Computed values

formula, symmetry, case, functional, remark, computed bandgap energy [eV], expt.
MoSi2-type Zr2Pd, I4/mmm, "(100) surface, 6.6 Å film", DFT-PBEsol, -, 0.00, -
Ge3SSeTe, No. 156, -, PBE0@PBE, -, 1.06, -
FeSi-type RuSi, No. 198, "(001) surface, d_slab = 7.0 Å", DFT-HSE06, -, 0.00, bulk RuSi (P213): band gap 0.31 eV (activated resistivity)
diamond cubic Si, -, "(001) surface, d_slab = 9.6 Å, hydrogen termination", LAK, -, 1.90, bulk Si (Fd-3m): band gap 1.1 eV (bulk)
NbC, No. 194, "(11-20) surface, d_slab = 6.2 Å", DFT-r2SCAN, -, 0.00, "bulk NbC (Fm-3m): band gap 0 eV (a metal, no gap)"
Al6P3Sb2As, No. 6, -, DFT-r2SCAN, -, 1.01, -
CSi2N4, No. 11, "(010) surface, d_slab = 4.1 Å", HSE06@PBE, -, 2.00, -
polar orthorhombic ZrO2, -, "(100) surface, d_slab = 8.0 Å", HSE06@PBE, "doubtful: the cells may differ in a second way, such as a distortion that only some of them made, so their differences needn't come from the stated change", 5.59, bulk ZrO2 (phase not stated): band gap 5.8 eV
OsRuAl4, No. 12, "(100) surface, d_slab = 8.4 Å", DFT-HSE06, -, 0.00, -
RuCo2, No. 164, "(0001) surface, d_slab = 12.5 Å", vdW-DF-C09, -, 0.00, -
cubic Na2S, -, "(111) surface, d_slab = 7.5 Å", PBE+D3, -, 2.63, -
WMo3C4, No. 44, "(100) surface, d_slab = 7.2 Å", rev-vdW-DF2, -, 0.00, -
YInAl2O6, No. 155, -, GW (G₀W₀@PBEsol), -, 3.96, -
AgCu, No. 12, -, DFT-r2SCAN, -, 0.00, -
WMoSe4, Pm, "sheet, 2 layers", HSE06@PBE, -, 1.68, "Mo0.5W0.5Se2 (monolayer, P63/mmc): optical gap 1.57 eV (monolayer, 300 K, photoluminescence)"
ScNbSi2, No. 31, -, AM05, -, 0.00, -